Within r2SCAN+rVV10, HfMoS2Te2 (P3m1) is found to have a volume per atom of 24 A^3/atom.
AlCuIrTa (F-43m) was studied in SCAN, where its volume per atom equals 14 A^3/atom.
Within HSE, ordered In0.6Al0.4As0.6Sb0.4 (R3m) (-1.5% isotropic strain within the (10-10) plane) is found to have a volume per atom of 28 A^3/atom.
W4Nb2TaTi (C2/m) was studied in GGA-PBEsol, where its volume per atom equals 16 A^3/atom.
CdPt2Si2 (C2/m) was studied in PET-OMAD-S (machine-learned potential), where its volume per atom equals 17 A^3/atom.
Within PET-OMat-S (machine-learned potential), Ga2InAs2Sb (P3m1) is found to have a volume per atom of 28 A^3/atom.
Within GGA-PBEsol, Ga3Zr5HfN3 (Cm) is found to have a volume per atom of 16 A^3/atom.
ZrSi2 (Cmcm) was studied in r²SCAN, where its volume per atom equals 17 A^3/atom. As measured, it has a volume of 16.79 Å³/atom (diffraction).
AlAu2Zn (P6_3/mmc) was studied in HISS+SOC, where its volume per atom equals 17 A^3/atom.
Within PET-OMat-S (machine-learned potential), Co2HfSi2 (I4/mmm) (+1% biaxial strain in the (110) plane) is found to have a volume per atom of 14 A^3/atom.
CuAu3 (Cmmm) was studied in r²SCAN, where its volume per atom equals 16 A^3/atom. In the lab, CuAu3 (Pm-3m) shows a volume of 17.07 Å³/atom (diffraction).
BeCd4Se3Te2 (Imm2) (at 1 GPa) was studied in r²SCAN, where its volume per atom equals 28 A^3/atom.
Within MACE-MPA-0 (machine-learned potential), TiGeO4 (Cmmm) is found to have a volume per atom of 10 A^3/atom.
V4GaC2P (P-6m2) was studied in optB88-vdW, where its volume per atom equals 12 A^3/atom.
Within GGA-PBEsol, ordered InP0.5As0.25Sb0.25 (P3m1) (-1% isotropic strain within the (0001) plane) is found to have a volume per atom of 28 A^3/atom.
TlInK2I6 (R3) was studied in r²SCAN, where its volume per atom equals 46 A^3/atom.
Within PET-OMat-S (machine-learned potential), AlN (R3m) (+1.6% uniaxial strain along [0001]) is found to have a volume per atom of 11 A^3/atom. In the lab, unstrained AlN (P63mc) shows a volume of 10.43 Å³/atom (diffraction).
Within EAM (force field), FeTi4 (I4/m) (pressure: 6 GPa) is found to have a volume per atom of 15 A^3/atom.
LiSe (Immm) was studied in PET-MAD-S 1.6 (machine-learned potential), where its volume per atom equals 20 A^3/atom.
Within PET-OMat-S (machine-learned potential), TaBaP2 (R-3m) is found to have a volume per atom of 23 A^3/atom.
Y3PdAg2 (P4/mmm) (at 1 GPa) was studied in PET-MAD-S 1.6 (machine-learned potential), where its volume per atom equals 23 A^3/atom.
Ti4CSb2P (P-3m1) was studied in HSE, where its volume per atom equals 16 A^3/atom.
Li2TlAlSe4 (I-4) (-1% biaxial strain in the (001) plane) was studied in PET-OMAD-S (machine-learned potential), where its volume per atom equals 25 A^3/atom.
Within r²SCAN, CuBa (P6_3/mmc) is found to have a volume per atom of 36 A^3/atom.